First-principles data

r2SCAN+rVV10 run on LiAgBeF4 (I-4) finished: density = 4.05 g/cm³, energy above competing phases = 38 meV/atom, cohesive energy = 4.48 eV/atom
r2SCAN meta-GGA run on CdHfF6 (R-3) finished: density = 4.99 g/cm³, energy above competing phases = 22 meV/atom, cohesive energy = 5.05 eV/atom
HSE06 hybrid DFT run on Bi4Ga2Se9 (C2/m) finished: calculated band gap = 1.56 eV
HSE06 hybrid DFT run on CaGa2N2 (P63/mmc) finished: assured density-of-states mass of the electrons in HSE06 = 0.21 mₑ, complexity factor of the holes in HSE06 = 2.4, density-of-states mass of the holes in HSE06 = 0.72 mₑ, hole mass in HSE06, in the lightest direction = 0.16 mₑ, hole mass in HSE06, in the heaviest direction = 1.61 mₑ, least vertical distance from the holes' band to the next, near its edge, in HSE06 = 1.12 eV
r2SCAN+rVV10 run on SbB3O6 (C2) finished: energy of formation = -2.32 eV per atom
anisotropic Eliashberg theory in PBEsol run on LaScCo4B4 (P4/mmm) finished: superconducting temperature by anisotropic Eliashberg theory = 0.0 K
r2SCAN, of the electrons alone, at long wavelengths run on Ag2ZnTiS4 (I-4) finished: birefringence = 0.056, refractive index = 2.763
r2SCAN meta-GGA run on Li3HS (Pm-3m) finished: density = 1.64 g/cm³, energy above competing phases = 57 meV/atom, cohesive energy = 3.04 eV/atom
r2SCAN meta-GGA run on ZrAu4 (I4/m) finished: energy of formation = -0.45 eV per atom
r2SCAN+rVV10 run on Hg3CdSe (P4/nmm) finished: net moment = 0.00 μB per atom
r2SCAN meta-GGA run on lutetium lithium fluoride (LiLuF4) (I41/amd) finished: volume = 12.6 Å³ per atom
r2SCAN meta-GGA run on potassium tetraoxorhenate(VII) (KReO4) (P21/m) finished: net moment = 0.00 μB per atom
r2SCAN+rVV10 run on thallium indium sulfide (TlInS2) (Fd-3m) finished: lowest optical vibration = 43 cm⁻¹, highest vibration at Γ, with the longitudinal shift = 278 cm⁻¹
r2SCAN+rVV10 run on InCl (Cmcm) finished: mean electron mass = 0.38 electron masses
r2SCAN meta-GGA run on YSiB (P-6m2) finished: density = 4.69 g/cm³, energy above competing phases = 26 meV/atom, cohesive energy = 5.71 eV/atom, states at Fermi level = 0.16 per eV per atom
r2SCAN meta-GGA run on Nb12GaGe2Te (Fm-3) finished: density = 8.68 g/cm³, cohesive energy = 5.92 eV/atom, states at Fermi level = 1.203 per eV per atom
r2SCAN with spin-orbit coupling run on Hf2Ni3Bi3 (Imm2) finished: mean spin splitting at the Fermi level in r2SCAN = 125 meV
HSE06 hybrid DFT run on Cd2SiO4 (Fddd) finished: calculated least direct gap = 3.32 eV, density = 5.97 g/cm³, energy above competing phases = 8 meV/atom
HSE06+D3 run on arsenous iodide (AsI3) (R-3) finished: net moment = 0.00 μB per atom
r2SCAN meta-GGA run on Cs2LiTlF6 (Fm-3m) finished: density = 5.83 g/cm³, energy above competing phases = 19 meV/atom, cohesive energy = 3.71 eV/atom
r2SCAN+rVV10 run on CoSCl (Pmmn) finished: density-of-states mass of the electrons = 1.42 mₑ, electron mass in the lightest direction = 0.20 mₑ, electron mass in the heaviest direction = 4.40 mₑ, electrons' distance to the next band at their edge = 0.46 eV, density-of-states mass of the holes = 2.07 mₑ, hole mass in the lightest direction = 0.10 mₑ
HSE06 hybrid DFT run on chalcopyrite BeSiAs2 finished: calculated least direct gap = 1.65 eV, density = 4.11 g/cm³, energy above competing phases = -111 meV/atom
HSE06 hybrid DFT run on WI4Cl2 (P-1) finished: calculated least direct gap = 0.41 eV
r2SCAN+rVV10 with independent particles and HSE06's gap, at long wavelengths run on Hg3Ta2O2F8 (C2/m) finished: long-wave birefringence by independent particles = 0.498, long-wave refractive index by independent particles = 1.92
Pollmann-Büttner model on r2SCAN, with the ions' screening run on Ta2NbN5 (Cmcm) finished: binding energy of the direct exciton with the ions' screening = 0.0021 eV, radius of the direct exciton with the ions' screening = 64.6 Å
phonons alone in r2SCAN, at 300 K run on BaAu5 (P6/mmm) finished: mean free path of electrons at 300 K = 5.3 nm
DFT (PBE) run on NaMoN2 (P63/mmc) finished: lowest plasma frequency of any direction = 2.48 eV, highest plasma frequency of any direction = 4.37 eV, root-mean-square Fermi velocity = 2.89 10⁵ m/s, resistivity times mean free path = 10.1 10⁻¹⁶ Ω m², resistivity times mean free path, along the best axis = 7.9 10⁻¹⁶ Ω m², resistivity times mean free path, along the worst axis = 22.4 10⁻¹⁶ Ω m²
r2SCAN meta-GGA run on RuAsO4 (Cmmm) finished: net moment = 0.00 μB per atom
r2SCAN+rVV10 run on rock salt ytterbium monoarsenide finished: volume = 23.7 Å³ per atom [observed: volume 23.12 Å³/atom (diffraction)]
r2SCAN+rVV10 run on NaTlO (R3m) finished: net moment = 0.00 μB per atom
r2SCAN meta-GGA run on ZnPoF6 (R-3) finished: energy of formation = -2.40 eV per atom
r2SCAN meta-GGA run on TlY2O2 (I4/mmm) finished: width of the clear window above the lowest plasmon = 0.14 eV, width of the hyperbolic range of photon energy = 1.85 eV, chroma C* = 46, lightness L* = 70, redness a* = 27, yellowness b* = 37